| crystal | space group | system | functional | remark | IP [eV] | experiment |
|---|---|---|---|---|---|---|
| 2H-MoS2 | - | (0001) face, top layer S, then Mo, from the bulk band edges | r²SCAN+rVV10 | - | 5.48 | MoS2 (2H monolayer, P63/mmc): ionisation energy = 6.02 eV (monolayer, UPS) |
| CdHg2MgSe4 | I-42m, no. 121 | (1 0 2) face, top layer CdHg2MgSe4, then CdHg2MgSe4, from the bulk band edges | HSE | - | 6.16 | - |
| Cd4Te3Se | Pmm2 | (010) surface, ending in CdSe over CdTe, from the bulk band edges | r²SCAN+rVV10 | - | 5.54 | - |
| 15R-ZnS | R3m, no. 160 | (11-20) face, top layer ZnS, then ZnS, from the bulk band edges | HSE | - | 6.75 | ZnS (phase not stated): ionisation energy = 7.5 eV (photothreshold) |
| ordered Mg0.75Hg0.25S | Pmn2_1, no. 31 | (1 1 0) face, top layer HgS, then MgS, from the bulk band edges | r²SCAN | - | 6.61 | - |
| CsDyZnSe3 | Cmcm | (010) surface, ending in Cs over 2 Se, from the bulk band edges | r²SCAN+rVV10 | 4f levels left out | 3.36 | - |
| Zn4Cu2Sr9O14 | C2/m, no. 12 | (0 0 1) face, top layer Zn, then O, from the bulk band edges | HSE | - | 5.24 | - |
| ZrCa6Se8 | Fm-3m, no. 225 | (2 1 0) face, top layer Se, then 2 Ca (out of Ca4Se2), Se, ZrSe2 (out of Ca2ZrSe2) and Se, from the bulk band edges | r²SCAN+rVV10 | - | 5.34 | - |
| RbMgCO3F | P-62m, no. 189 | (0001) face, top layer MgCO3, then RbF, from the bulk band edges | HSE | - | 7.19 | - |
| Zr2PdAgF11 | C2/m, no. 12 | (1 0 0) face, top layer F, then F and 2 F, from the bulk band edges | r²SCAN | - | 7.33 | - |
| TiSrBaSe4 | P2_1/m, no. 11 | (0 0 1) face, top layer Ba, then Se, from the bulk band edges | r²SCAN+rVV10 | - | 3.99 | - |
| Nb2NiSr3O9 | P-3m1, no. 164 | (01-12) face, top layer a half layer of O, then SrNbO, from the bulk band edges | HSE | - | 6.25 | - |
| BaCuTaSe4 | P21/m | (102) surface, ending in Se (out of 3 Se) over Cu, Ta, Ba, Se, 2 Se (out of 3 Se) and 3 Se, from the bulk band edges | r²SCAN+rVV10 | - | 4.98 | - |
| SrLiN | P4_2/mmc, no. 131 | (0 0 1) face, top layer a half layer of LiN, then Sr, from the bulk band edges | HSE | - | 1.99 | - |
| Sn2RbBr5 | I4/mcm, no. 140 | (1 0 2) face, top layer Sn, then Br, from the bulk band edges | r²SCAN+rVV10 | - | 6.04 | - |
| MnCa4F10 | R-3m, no. 166 | (0001) face, top layer F, then Ca, F, F, Ca, F and F, from the bulk band edges | r²SCAN+U | - | 6.47 | - |
| NiCa2N2 | I4/mmm, no. 139 | (1 1 0) face, top layer NiCa2N2, then NiCa2N2, from the bulk band edges | r²SCAN | - | 3.86 | - |
| Nb2O3 | R-3 | (10-11) surface, ending in O over O and 2 Nb, from the bulk band edges | r²SCAN | - | 3.93 | - |
| CrBa2O4 | P2_1/c, no. 14 | (0 0 1) face, top layer Ba, then O, pattern: 2 of 2 that end so, from the bulk band edges | r²SCAN+U | - | 2.30 | - |
| SrB2S4 | R-3 | (01-15) surface, ending in half a plane of S over 2 S and B, from the bulk band edges | HSE | - | 7.14 | - |
| Mg2CdO3 | P-3m1 | (10-11) surface, ending in half a plane of O over Mg, O and Mg, from the bulk band edges | r²SCAN | - | 5.84 | - |
| BaP2O6 | P212121 | (011) surface, ending in BaO over PO2, from the bulk band edges | HSE | - | 7.11 | - |
| MgGeP2O8 | C2/m, no. 12 | (1 0 -1) face, top layer O, then 3 O, from the bulk band edges | HSE | - | 9.71 | - |
| matsubaraite (Ti5Sr4Si4O22) | C2/m, no. 12 | (2 0 -1) face, top layer a half layer of Ti, then 2 O, from the bulk band edges | r²SCAN | - | 7.06 | - |
| Y2O2(CN2) | P63/mmc | (0001) surface, ending in O over Y, from the bulk band edges | HSE | - | 6.76 | - |
| Y2O6S | C2/c, no. 15 | (0 0 1) face, top layer Y, then O, from the bulk band edges | HSE | - | 6.46 | - |
| C10H13O11Pr | P-1 | (100) surface, ending in H (out of CH2O2) over H (out of 3 H), 2 O, half a plane of O, 2 H (out of 3 H), H, CHO2 (out of CH2O2) and O, from the bulk band edges | HSE | 4f levels left out | 7.50 | - |
| orthorhombic SiS2 | - | (1 1 0) face, top layer S, then S and 2 Si, from the bulk band edges | HSE | - | 6.86 | - |
| Ta7Cu3O19 | P6_3/m, no. 176 | (10-10) face, top layer a half layer of O, then 3 O, from the bulk band edges | r²SCAN | - | 5.64 | - |
| RuCoSr3O6 | C2/c, no. 15 | (0 0 1) face, top layer Sr, then O, from the bulk band edges | r²SCAN+U | - | 2.78 | - |
| NdCsP4O12 | P2_1, no. 4 | (0 0 1) face, top layer O, then P and O, from the bulk band edges | r²SCAN | 4f levels left out | 8.50 | - |
| MgLa2Te4 | I-42d, no. 122 | (1 0 1) face, top layer a half layer of La, then Te, from the bulk band edges | r²SCAN+rVV10 | - | 4.45 | - |